Computed values

| crystal | symmetry | observed | theory | atomic volume [Å^3/atom] |
|---|---|---|---|---|
| Hg3SeTe2 | P3m1 | - | Stillinger-Weber (force field) | 31.8 |
| Al2AsSb | P-4m2 | - | PBE | 26.9 |
| rock-salt LaAs | Fm-3m | volume 29.09 Å³/atom (diffraction) | RPBE | 30.7 |
| LiGe2N3 | Cmc21 | - | PBEsol | 11.1 |
| Ga2Al3As5 | Cm | - | PET-OMat-S (machine-learned potential) | 23.7 |
| wurtzite HgS | - | HgS (F-43m): volume 25.05 Å³/atom (diffraction) | Stillinger-Weber (force field) | 25.1 |
| Cu | Fm-3m | volume 11.83 Å³/atom (diffraction) | PBEsol | 11.4 |
| MnFeNi2 | I-4m2 | - | PET-OMat-S (machine-learned potential) | 11.1 |